Simulation summary

## Al₂SbP [P-4m2]
DFT (PBE) results
transverse acoustic velocity v_T in polycrystalline form: 3.270 km/s
elastic-constant Debye temperature T_D: 369.3 K

## Hg₄TeS₃ [P-43m]
DFT (PBE) results
transverse acoustic velocity v_T in polycrystalline form: 1.373 km/s
elastic-constant Debye temperature T_D: 149.3 K

## zinc germanium dinitride [R-3m], (0001) in-plane biaxial strain of +0.5%
DFT (PBEsol) results
transverse acoustic velocity v_T in polycrystalline form: 3.683 km/s
elastic-constant Debye temperature T_D: 576.9 K

## β-trilithium antimonide, +0.8% uniaxial strain parallel to [110]
DFT (PBEsol) results
transverse acoustic velocity v_T in polycrystalline form: 2.812 km/s
elastic-constant Debye temperature T_D: 357.3 K

## MoPt2-type VPt₂
DFT (PBEsol) results
transverse acoustic velocity v_T in polycrystalline form: 2.781 km/s
elastic-constant Debye temperature T_D: 381.9 K

## Cs₃NaI₄ [Pm-3m]
DFT-LDA results
transverse acoustic velocity v_T in polycrystalline form: 1.169 km/s
elastic-constant Debye temperature T_D: 107.0 K

## wurtzite lithium iodide
DFT-LDA results
transverse acoustic velocity v_T in polycrystalline form: 1.151 km/s
elastic-constant Debye temperature T_D: 124.6 K
observed: LiI (Fm-3m): transverse speed of sound = 1.608 km/s (isotropic speed); LiI (rocksalt, Fm-3m): Debye temperature = 178 K (from elastic constants, low-temperature limit)

## rock salt zinc(II) oxide [Fm-3m]
DFT (PBEsol) results
transverse acoustic velocity v_T in polycrystalline form: 3.163 km/s
elastic-constant Debye temperature T_D: 494.4 K
observed: ZnO (ZnO structure, P63mc): transverse speed of sound = 2.8 km/s (polycrystal); ZnO (wurtzite, P63mc): Debye temperature = 416 K (calorimetric, low-temperature limit)

## Al₂AsSb [P-4m2]
DFT (PBEsol) results
transverse acoustic velocity v_T in polycrystalline form: 2.891 km/s
elastic-constant Debye temperature T_D: 323.8 K

## L10 AgPd [P4/mmm]
PET-OMAD-S (machine-learned potential) results
transverse acoustic velocity v_T in polycrystalline form: 2.044 km/s
elastic-constant Debye temperature T_D: 274.6 K

## MgZnO₂ [R3m], (0001) in-plane biaxial strain of +0.75%
DFT (PBEsol) results
transverse acoustic velocity v_T in polycrystalline form: 3.182 km/s
elastic-constant Debye temperature T_D: 466.0 K

## CsK3H4 [Pm-3m]
PET-OMAD-S (machine-learned potential) results
transverse acoustic velocity v_T in polycrystalline form: 1.964 km/s
elastic-constant Debye temperature T_D: 219.6 K